DFT results

When Na2BaS2 (P-3m1) is calculated with LDA, the calculated smallest direct gap is 2.962 eV.
Measurements on SnCaS3 (orthorhombic, Pnma) find a band gap of 1.72 eV (film). When SnCaS3 (#62) is calculated with HSE06, the calculated smallest direct gap is 1.536 eV.
When ordered Sr0.2Ca0.8O (#12) ((001) biaxial strain, ε = +1.6%) is calculated with HISS, the calculated smallest direct gap is 6.333 eV.
We ran GW (G₀W₀@r2SCAN) on Al2GaAs3 (#119) (at 1 gigapascals) and found that its calculated smallest direct gap is 2.300 eV.
When Al5PAsSb3 (Imm2) (at 2 GPa) is calculated with GW (G₀W₀@PBEsol), the calculated smallest direct gap is 1.518 eV.
We ran HSE06 on Sr2Mn2OTe2F2 (I4/mmm) and found that its calculated smallest direct gap is 2.748 eV and its largest spin moment on one atom is 4.266 μB.
When AgYPbS2Se (#63) is calculated with CAM-B3LYP, the calculated smallest direct gap is 5.021 eV.
We ran r²SCAN on monocalcium aluminate (#11) (ε_[100] = +2.4%, uniaxial) and found that its calculated smallest direct gap is 5.855 eV.
When GaRhFeZr (#216) is calculated with HSE06, the calculated smallest direct gap is 0.865 eV.
When ordered LiSr0.5Ca0.5Sb (#164) is calculated with HSE06, the calculated smallest direct gap is 1.678 eV.
When Al2AgAsSe2 (#119) is calculated with r²SCAN, the calculated smallest direct gap is 1.424 eV.
We ran r2SCAN+D3(BJ) on LaF2Cl (R-3m) and found that its calculated smallest direct gap is 5.230 eV.
When Cu2ScLaO2Te2 (#99) is calculated with r²SCAN, the calculated smallest direct gap is 1.150 eV.
We ran ωB97X on CdSb2PbO6 (#146) and found that its calculated smallest direct gap is 7.382 eV.
When ScLiCs2Cl6 (#164) (with the lattice vectors of Cs2LiAlCl6) is calculated with LDA (VWN), the calculated smallest direct gap is 3.738 eV.
When InLi2BS4 (#82) is calculated with HSE06, the calculated smallest direct gap is 4.144 eV and the hole mass (harmonic mean over directions) is 0.696 m_e.
When Fe2KIO6 (#146) is calculated with MVS, the calculated smallest direct gap is 2.172 eV.
When Ca2HfSe4 (I4/mmm) is calculated with r2SCAN+SOC, the calculated smallest direct gap is 0.523 eV.
When YKFr2I6 (#225) is calculated with LDA+SOC, the calculated smallest direct gap is 2.885 eV.
Experimentally, unstrained MgGeO3 (Pbca) has an optical gap of 5.68 eV (polycrystal, 295 K, diffuse reflectance). We ran HSE06 on magnesium metagermanate (#12) (with the lattice vectors of MgSiO3) and found that its calculated smallest direct gap is 5.221 eV.
As measured, CuCNS (rhombohedral beta-CuCNS, R3m) has a smallest direct gap of 3.84 eV (film, UV-vis absorption). We ran LDA on β-CuCNS (#186) and found that its calculated smallest direct gap is 2.240 eV.
We ran HSE06 on BaPdF6 (Fm-3m) and found that its calculated smallest direct gap is 4.610 eV, its hole mass (harmonic mean over directions) is 7.613 m_e, its shear modulus (Hill average) is 14.59 GPa, its Young's modulus (Hill average) is 39.24 GPa, its elastic constant C11 is 103.9 GPa and its elastic constant C12 is 11.19 GPa.
When ScLi2O6I (#148) (at 8 gigapascals) is calculated with PBEsol, the calculated smallest direct gap is 3.193 eV.
We ran HSE06 on rubidium azide (#123) (with the lattice vectors of KN3) and found that its calculated smallest direct gap is 5.122 eV.